BaCu₂F₈ in No. 5 | r²SCAN | bulk modulus: 31 GPa
AgPt₂S₄ in No. 10 | r²SCAN | bulk modulus: 92 GPa
SrMg₅Pd₂ in No. 71 | r²SCAN | bulk modulus: 46 GPa
TaNbPdPt in No. 99 | r²SCAN | bulk modulus: 223 GPa
Ti6PdZn in Pm-3 | r²SCAN | bulk modulus: 127 GPa
TaV₂W₂Si₁₀ in No. 139 | r²SCAN | bulk modulus: 206 GPa
Rb₂AgCl₃ in No. 62 | r2SCAN+rVV10 | bulk modulus: 21 GPa; vs measured: bulk modulus = 19.5 GPa (single crystal, 293 K, single-crystal X-ray diffraction in a diamond anvil cell)
titanium(III) oxyfluoride in No. 10 | r2SCAN+U | bulk modulus: 175 GPa
Pd₄Cu₃Sb₂ in No. 12 | r²SCAN | bulk modulus: 146 GPa
Bi₂Ge₃Te₆ in No. 166 | r2SCAN+rVV10 | bulk modulus: 37 GPa
SrBi₂O₄ in No. 12 | r2SCAN+rVV10 | bulk modulus: 31 GPa
MgHgSi₂P₄ in No. 82 | r²SCAN | bulk modulus: 82 GPa